{"formula": "CdLa3Y2", "sg": "P4/mmm", "xc": "GGA-PBEsol", "formation enthalpy [eV per atom]": -0.07}
{"formula": "orthorhombic TiZrC2", "sg": "Pmmn", "xc": "AM05", "formation enthalpy [eV per atom]": -0.84}
{"formula": "hexagonal Ca3BBiO3", "sg": "P63/mmc", "xc": "LDA", "formation enthalpy [eV per atom]": -2.55}
{"formula": "In3GaSb4", "sg": "R-3m", "xc": "PET-OMat-S (machine-learned potential)", "formation enthalpy [eV per atom]": 0.05}
{"formula": "Ti4TaCu3", "sg": "P4/mmm", "xc": "HSE", "remark": "doubtful: it relaxed to a cell whose proportions differ from the given one's by over 8%", "formation enthalpy [eV per atom]": 0.03}
{"formula": "AgInTe2", "sg": "I-42d", "xc": "PBEsol+D3(BJ)", "formation enthalpy [eV per atom]": -0.12, "measured": "formation enthalpy = -115.1 kJ/mol, or -0.2982 eV/atom (powder, 298 K, solid-state EMF at 420-489 K)"}
{"formula": "cubic AlPtHfLi", "sg": "F-43m", "xc": "GGA-PBEsol", "formation enthalpy [eV per atom]": -0.89}
{"formula": "monoclinic SnHfTe4", "sg": "C2/m", "xc": "r²SCAN+D3(BJ)", "formation enthalpy [eV per atom]": -0.53}
{"formula": "orthorhombic dimolybdenum nitride", "sg": "Pmmn", "xc": "r²SCAN", "formation enthalpy [eV per atom]": -0.36, "measured": "Mo2N (phase not stated): formation enthalpy = -19.5 kcal/mol (298 K)"}
{"formula": "cubic MoYRa2O6", "sg": "Fm-3m", "xc": "r²SCAN", "formation enthalpy [eV per atom]": -3.00}
{"formula": "tetragonal NbVCN", "sg": "I41md", "xc": "mBEEF", "formation enthalpy [eV per atom]": -0.75}
{"formula": "orthorhombic NiLaO3", "sg": "Imma", "xc": "MS-PBEl", "remark": "doubtful: it includes the strain energy of another functional's geometry", "formation enthalpy [eV per atom]": -2.19}
{"formula": "TaZr2", "sg": "Cmmm", "xc": "GGA-PBEsol", "formation enthalpy [eV per atom]": 0.16}
{"formula": "rhombohedral Zn2ScSbO6", "sg": "R3", "xc": "SCAN+rVV10", "remark": "doubtful: it includes the strain energy of another functional's geometry", "formation enthalpy [eV per atom]": -2.27}
{"formula": "orthorhombic Zn2CdSe2Te", "sg": "Cmc21", "xc": "LDA", "remark": "doubtful: it includes the strain energy of another functional's geometry", "formation enthalpy [eV per atom]": -0.54}
{"formula": "Li8PoTe3", "sg": "Pm-3m", "xc": "GGA-PBEsol", "formation enthalpy [eV per atom]": -0.98}
{"formula": "hexagonal In2TeSe", "sg": "P-6m2", "xc": "optPBE-vdW", "formation enthalpy [eV per atom]": -0.41}
{"formula": "Ba2AgAu4Sb3", "sg": "P-4m2", "xc": "PET-OMAD-S (machine-learned potential)", "formation enthalpy [eV per atom]": -0.55}
{"formula": "monoclinic Cd3ZnS2Te2", "sg": "Cm", "xc": "GGA-PBEsol", "formation enthalpy [eV per atom]": -0.49}
{"formula": "orthorhombic InCaI3", "sg": "Cmcm", "xc": "vdW-DF-cx", "formation enthalpy [eV per atom]": -1.60}
{"formula": "cubic Al2PdAg", "sg": "Fm-3m", "xc": "HSE", "remark": "doubtful: it includes the strain energy of another functional's geometry", "formation enthalpy [eV per atom]": -0.53}
{"formula": "orthorhombic La3As2Te", "sg": "Immm", "xc": "HSE", "formation enthalpy [eV per atom]": -1.86}
{"formula": "triclinic LuYBa2O5", "sg": "P1", "xc": "MACE-MPA-0 (machine-learned potential)", "formation enthalpy [eV per atom]": -3.25}
{"formula": "hexagonal CuInCa2P2", "sg": "P-6m2", "xc": "PBEsol+D3", "formation enthalpy [eV per atom]": -0.56}